Simulation summary

A neutral O interstitial in Rb2KNbO4 (I-42m) (32-atom cell) was studied in HSE, where its computed widest gap near the Fermi level equals 4.797 eV and its computed gap between filled and empty levels equals 4.797 eV.
Cr3Si (Pm-3n) was studied in r²SCAN, where its volume equals 11.2 Å³ per atom. In the lab, it shows a volume of 11.81 Å³/atom (diffraction).
ZrTiSe4 (P2/m) was studied in rVV10, where its lattice constant a equals 6.110 Å, its lattice constant b equals 3.706 Å and its lattice constant c equals 6.426 Å.
A neutral palladium vacancy (V_Pd) (next to 8 Pd and 4 Ti) in MnPd₆Ti (P4/mmm, no. 123) (32 atoms per supercell, pure elements as reference) was studied in r²SCAN, where its formation energy equals 1.73 eV.
Within HISS, a neutral oxygen vacancy (V_O) in Ba₄In₂O (P2₁/m, no. 11) (supercell of 28 atoms) is found to have a density of states within about 0.4 eV of the Fermi level of 0.664 states/eV per atom.
Within GGA-PBEsol, CuO₂SSr₂ (Immm, no. 71) is found to have a formation energy of -1.73 eV per atom.
Within GGA-PBEsol, Si substituting for Fe in hcp Fe (P63/mmc) (1 in 36) (remark: doubtful: the cells may be in different spin or electronic states, so their differences needn't come from the stated change) is found to have a net spin moment of the cell of 3.511 μB.
A (100) film of CuNiO₂ (slab thickness of about 7 Å, indexed in the ordered cell, Cu atoms nearest the surface replaced with Li) was studied in GGA-PBEsol, where its net magnetic moment equals 0.08 μB per atom.